DFT results

Compound; Symmetry; System; Functional; Remark; Result; expt.
Cd2SSe; R3m; neutral Cd-site vacancy (site 2 of 8), periodic cell with 48 atoms; LDA; -; theoretical E_LUMO − E_HOMO 0.000 eV; -
stannite Ag2CdGeSe4; I-42m; (100) surface, 8.8 Å film; HISS+SOC; -; theoretical bandgap 1.50 eV; -
NiIr3Si2; P-4m2; Si-site As, 1 out of 8; SCAN+rVV10; doubtful: it includes the strain energy of another functional's geometry; substitution energy 1.20 eV; -
alpha-rhombohedral B; -; (10-11) surface, film thickness 8.0 Å; HSE06; -; work function 4.80 eV; B (phase not stated): work function = 4.45 eV (relatively uncertain value, thermionic emission)
Cu2Ag3Co; C2/m; -; OFR2; doubtful: it includes the strain energy of another functional's geometry; formation energy per atom 0.22 eV/atom; -
CoFe3Mn; -; (010) slab, around 8 Å in thickness, indices relative to the ordered structure's axes, outermost Mn exchanged for Ni; r2SCAN; -; net magnetic moment μ 2.45 μB/atom; -
211 MAX phase AlV2C; -; -; r2SCAN; -; DOS near E_F (about ±0.4 eV) 0.536 states/eV per atom; -
AlAgO2; P6_3/mmc; Ag-site Nb, 1 out of 8; HSE06+SOC; doubtful: the moment doesn't fit the electron count, so bands are partly filled on this k-mesh; "theoretical largest spacing between adjacent energy levels near the Fermi level 0.453 eV; theoretical E_LUMO − E_HOMO 0.000 eV; net spin magnetisation per cell 1.001 μB; maximum atom-resolved spin moment 0.577 μB; maximum absolute m_orb over all atomic sites 0.483 μB"; undoped AlAgO2 (Pna21): band gap = 2.95 eV (powder)
Hf3SnS8; P2/m; sheet, 2 layers; LDA; -; electron affinity χ 6.12 eV; -
Al3Ga4As7; C2; neutral Ga-site vacancy (site 1 of 2), periodic cell with 56 atoms; r2SCAN+rVV10; -; "theoretical largest spacing between adjacent energy levels near the Fermi level 1.505 eV; theoretical E_LUMO − E_HOMO 0.000 eV"; -
La2Pd5Zn2; P4/mmm; Ba substituting for La (16-fold site), 1 in 8; HSE06; -; DOS near E_F (about ±0.4 eV) 0.352 states/eV per atom; -
Cr2Nb2V2Ti; C2/m; -; HSE06; -; theoretical bandgap 0.00 eV; -